Computed values

AlNbN2Br2 (Pm, No. 6) | PBE+D3(BJ) | average volume per atom 17 Å³ per atom
ZnO (F-43m, No. 216) | PET-OMat-S (machine-learned potential) | average volume per atom 12 Å³ per atom; vs observed: ZnO (P63mc): volume 11.90 Å³/atom (293 K, diffraction)
cinnabar HgTe | GGA-PBE | average volume per atom 34 Å³ per atom; vs observed: HgTe (F-43m): volume 33.50 Å³/atom (diffraction)
beta-GaS, +4.5% biaxial strain in the (0001) plane | DFT-LDA | average volume per atom 22 Å³ per atom; vs observed: unstrained GaS (P63/mmc): volume 21.57 Å³/atom (diffraction)
BiCoS3 (P4mm) | PET-OMat-S (machine-learned potential) (remark: doubtful: it relaxed to a cell whose proportions differ from the given one's by over 8%) | average volume per atom 20 Å³ per atom
WNi (P4/mmm, No. 123), -2.4% biaxial strain in the (001) plane | GGA-PBEsol | average volume per atom 13 Å³ per atom
LiMg (P4/mmm) | GGA-PBE | average volume per atom 20 Å³ per atom
Ga5Al2N7 (R-3m, No. 166) | PET-MAD-S 1.6 (machine-learned potential) | average volume per atom 9 Å³ per atom